## orthorhombic Ti2ZnGa5 [Cmmm, no. 65]
PET-MAD-S 1.6 (machine-learned potential) results
mean atomic volume: 15 Å³ per atom

## ZrSn3O8 [Immm]
DFT (PBEsol) results
VRH shear modulus G: 88.48 GPa
E_Hill: 230.5 GPa
highest Gamma-point phonon wavenumber of the calculated cell: 750.6 cm^-1
E_mix (ref. SnO2 and ZrO2, both P42/mnm): 21.20 meV per atom
Poisson's ratio (Hill): 0.302
aggregate compressional wave velocity VP: 6.972 km s⁻¹

## tetragonal CaSnS2 [P4/mmm, no. 123]
DFT (r2SCAN) results
lattice constant a: 4.073 Å
cell length c: 5.755 Å
mass density: 3.878 g/cm³
average nearest-neighbor distance ⟨dNN⟩: 2.877 Å
shortest center-to-vertex distance in the S coordination polyhedron: 2.877 Å
d_max from S to its first coordination shell: 2.880 Å

## Be4TeO3 [P-43m]
DFT (PBEsol) results
mean atomic volume: 10 Å³ per atom

## tetragonal BaPdGa3 [I4mm, no. 107]
MACE-MPA-0 (machine-learned potential) results
mean atomic volume: 23 Å³ per atom

## trigonal Zn5CdTe6 [P31m, no. 157]
DFT (r2SCAN) results
harmonic mean of the directional hole effective masses: 0.273 m_e
highest Gamma-point phonon wavenumber of the calculated cell: 182.5 cm^-1
E_mix (ref. ZnTe and CdTe, both P63mc): 4.331 meV per atom

## BaAl2Te4 [P4/nbm]
DFT (PBEsol) results
formation energy: -0.9 eV atom⁻¹

## orthorhombic Ti2Al5Ag [Amm2, no. 38]
LAK results
remark: doubtful: it includes the strain energy of another functional's geometry
E_mix (ref. TiAg3 and TiAl3, both P63/mmc): -17.24 meV per atom

## hexagonal ScLuO3 [P-6m2, no. 187]
DFT (PBEsol) results
formation energy: -3.4 eV atom⁻¹

## tetragonal BeZn4Se5 [I-4m2, no. 119]
DFT (PBEsol) results
harmonic mean of the directional hole effective masses: 0.269 m_e
VRH shear modulus G: 32.05 GPa
E_Hill: 83.06 GPa
single-crystal elastic constant C11: 117.0 GPa
single-crystal elastic constant C12: 31.35 GPa

## rhombohedral ordered In0.5Ga0.5S [R3m, no. 160], -1% biaxial strain in the (0001) plane
HSE06+D3(BJ) results
calculated Eg (direct): 2.216 eV

## orthorhombic silver aluminum oxide
DFT (PBEsol) results
wavenumber of the lowest-lying optical phonon at the Brillouin zone centre (negative if imaginary): 46.22 cm^-1

## rhombohedral Ti4ZrV3C4 [R3m, no. 160]
DFT (PBEsol) results
room-temperature resistivity: 84 uOhm cm

## tetragonal LaLuS2 [P4/mmm, no. 123]
MACE-MPA-0 (machine-learned potential) results
wavenumber of the lowest-lying optical phonon at the Brillouin zone centre (negative if imaginary): 71.21 cm^-1

## tetragonal InGa2Ge [P4/mmm, no. 123]
DFT (PBEsol) results
mean atomic volume: 20 Å³ per atom

## cubic La3RuSb [Pm-3m, no. 221]
SCAN results
density of electronic states g(E) within roughly 0.2 eV on either side of the Fermi level: 0.823 states/eV per atom

## akimotoite (magnesium metasilicate) [R-3, no. 148], -0.75% uniaxial strain along [1-100]
PET-MAD-S 1.6 (machine-learned potential) results
strain energy per atom: 0.596 meV per atom
σ (uniaxial, tension positive): -2.932 GPa

## orthorhombic Ba3MgO4 [Cmmm, no. 65]
SOGGA results
mean atomic volume: 18 Å³ per atom

## Rb4SnP2 [R-3m]
r2SCAN+SOC results
calculated VBM–CBM gap: 0.0 eV

## rhombohedral Ba2SrH3O3Br3 [R3, no. 146], +2% uniaxial strain along [11-20]
DFT (r2SCAN) results
total (electronic + ionic) dielectric constant: 9

## orthorhombic ordered Ga2S2Te0.5Se0.5 [Imm2, no. 44]
DFT (PBEsol) results
CBM effective mass: 0.41 m_e

## monoclinic Hf2ZrVN2 [Pm, no. 6]
hybrid DFT (HSE06) results
calculated VBM–CBM gap: 0.0 eV

## tetragonal FeSi2 (iron disilicide) [P4/mmm, no. 123], -0.8% biaxial strain in the (001) plane
rev-vdW-DF2 results
mean atomic volume: 12 Å³ per atom
observed: unstrained FeSi2 (P4/mmm): volume 12.88 Å³/atom (diffraction)

## orthorhombic ZnSiAsP [I212121, no. 24]
r2SCAN50 results
calculated VBM–CBM gap: 3.9 eV